Simulation summary

HSE06 gives the (100) surface of K4OBr2 (space group I4/mmm) (5.1 Å film) an average nearest-neighbour interatomic distance of 2.753 Å, a vertical distance between the film's topmost and bottommost nuclei of 3.059 Å and a shortest interatomic distance d_min of 2.481 Å.

HSE06 gives the (001) surface plane of YRe4Si2 (space group No. 136) (4.1 Å thin film) a WF of 4.46 eV.

CAM-B3LYP gives C substituting for N (C_N) (next to 3 Al and 1 Sc) in ScGaAlN3 (space group No. 186) (1/18 substitution) a calculated energy gap between occupied and unoccupied states of 5.200 eV, a net spin magnetic moment per cell of 1 μ_B and a largest atomic spin magnetic moment of 0.543 μ_B.

HSE06 gives the (110) surface of HfZr3VN5 (space group I4mm) (9.0 Å film) (remark: not the ground state) a calculated energy gap of 0.00 eV.

PBEsol predicts that Pt2CuIn4 (space group No. 166) has a density of electronic states g(E) within roughly 0.4 eV on either side of the Fermi level of 0.438 states/eV per atom.

LC-ωPBE gives CaMgCu4Si2Se6Te2 (space group No. 8) (remark: doubtful: it includes the strain energy of another functional's geometry) an energy of mixing ΔE_mix (reference states: MgCu2SiSe3Te and CaCu2SiSe3Te, both in space group Cm) of 16.71 meV/atom.

PET-OMat-S (machine-learned potential) predicts that ordered Hf0.5Zr0.5Au (space group No. 99) has a V/N of 19.8 Å³/atom.

HSE06 predicts that Pb substituting for Ge (Pb_Ge) in L12 Ni3Ge (space group No. 221) (1/8 substitution) has a substitution energy of 1.87 eV.

PBEsol gives Li substituting for Zn (Li_Zn) (4-fold site) in Ba2MgZn3Si4 (space group No. 115) (1/12 substitution) a substitution energy of 0.20 eV.

HSE06 predicts that Ga substituting for In in Mg3In2Sn3 (space group P-1) (1 in 8) (remark: doubtful: it relaxed to a cell whose proportions differ from the given one's by over 8%) has a density of electronic states g(E) within roughly 0.4 eV on either side of the Fermi level of 0.356 states/eV per atom.

PBEsol predicts that Br substituting for O (Br_O) (site 1 of 2) in SiO2 (silicon(IV) oxide) (space group No. 182) (1/24 substitution) has a net spin magnetic moment per cell of 1.004 μ_B and a largest atomic spin magnetic moment of 0.171 μ_B.

r²SCAN predicts that the (11-20) surface plane of CaAuAs (space group No. 186) (11.0 Å thin film) (remark: doubtful) has a surface energy σ of 0.71 J/m².

PBEsol predicts that Re substituting for Mg (Re_Mg) in antifluorite dimagnesium germanide (space group No. 225) (1/16 substitution) (remark: doubtful: the moment doesn't fit the electron count, so bands are partly filled on this k-mesh) has a net spin magnetic moment per cell of 1.389 μ_B and a largest atomic spin magnetic moment of 0.766 μ_B.

HSE06 predicts that the (111) surface plane of MnIr3 (space group No. 221) (8.7 Å thin film) has a WF of 5.11 eV.

In the lab, Ga0.6Al0.4Sb (alloy, F-43m) shows a band gap of 1.16 eV (300 K, cast ingot, p-type 8.6e17 to 2.8e18 cm-3, optical). HISS gives the (100) surface plane of ordered Ga0.6Al0.4Sb (space group No. 5) (19.4 Å thin film) a calculated lowest direct band-gap energy E_dir of 1.221 eV.

LDA predicts that Cs2Cd2Br5Cl (space group No. 139) has a conduction-band effective mass of 0.14 m_0.

HSE06 gives Zn2CdHgTe4 (space group No. 121) a volumetric mass density of 6.186 g cm⁻³, an average nearest-neighbour interatomic distance of 2.716 Å, an a-axis lattice constant of 6.331 Å, a cell parameter along the c axis of 12.78 Å and an average distance d_avg from Te to the 4 nearest atoms of 2.752 Å.

MS-PBEl gives Ta substituting for Sc (Ta_Sc) in CrB-type scandium monosilicide (1/14 substitution) a density of electronic states g(E) within roughly 0.4 eV on either side of the Fermi level of 0.479 states/eV per atom.

PBEsol gives P substituting for S (P_S) (site 2 of 2) in a sheet of ordered InSe0.75S0.25 (1/4 substitution) (remark: doubtful) an electron affinity of 5.50 eV.

PBEsol predicts that Si substituting for Al in TiNi2Al (space group Fm-3m) (1 in 8) has an a-axis lattice constant of 5.814 Å, a mean distance between the dopant and its 8 nearest neighbours of 2.462 Å and a ΔV_atom/V_atom of -0.629 %.

HSE06 gives Sr2FeAs2O6 (space group No. 12) (remark: doubtful) a calculated largest spacing between adjacent energy levels near the Fermi level of 2.962 eV.

BLYP gives Ga substituting for Ge in IrGe2 (space group Fm-3m) (1 in 16) (remark: doubtful: it includes the strain energy of another functional's geometry) a substitution energy of -0.43 eV.

r²SCAN predicts that a two-dimensional structure of TiSe2 (titanium(IV) selenide) (space group No. 166) (2-layer) has a density of electronic states g(E) within roughly 0.2 eV on either side of the Fermi level of 0.233 states/eV per atom.

LDA gives a neutral vacant Au site (Va_Au) (next to 1 Co, 1 Cu and 6 Sn) in CoAu2Cu3Sn6 (space group No. 156) (36-atom simulation cell) a density of electronic states g(E) within roughly 0.4 eV on either side of the Fermi level of 0.471 states/eV per atom.

When InCrO3 (Pnma) is measured, the ordered moment is 2.5 μB (for Cr, 1.5 K, neutron powder diffraction). DD-r2SCANH gives InCrO3 (space group No. 148) a calculated largest spacing between adjacent energy levels near the Fermi level of 3.807 eV, a calculated energy gap between occupied and unoccupied states of 3.807 eV and a largest atomic spin magnetic moment of 2.901 μ_B.

PBEsol gives CsRbNiCl5 (space group Imm2) a conduction-band effective mass of 1.69 m_0.

HSE12 gives Co2Pt3NiCuAu (space group P-1) a magnetic moment per atom of 0.73 μB per atom.

PBEsol+D3(BJ) gives AgCuAl2Se4 (space group No. 38) a V/N of 22.5 Å³/atom.

HSE06 predicts that the (100) surface plane of Ni3Si (trinickel silicide) (space group No. 139) (8.7 Å thin film) has a density of electronic states g(E) within roughly 0.2 eV on either side of the Fermi level of 0.570 states/eV per atom.

HSEsol predicts that Pt substituting for Pd (Pt_Pd) (next to 4 Pd and 8 V) in V2Pd3 (space group No. 139) (1/15 substitution) has a density of electronic states g(E) within roughly 0.4 eV on either side of the Fermi level of 0.664 states/eV per atom.

SCAN+rVV10 predicts that Zn substituting for Al (Zn_Al) (8-fold site) in Y2Pt4AgAl3 (space group No. 115) (16.7% Zn-doped) has a density of electronic states g(E) within roughly 0.4 eV on either side of the Fermi level of 0.406 states/eV per atom.

r²SCAN gives Sm6O6TeS2 (space group P-31m) a magnetic moment per atom of 2.00 μB per atom.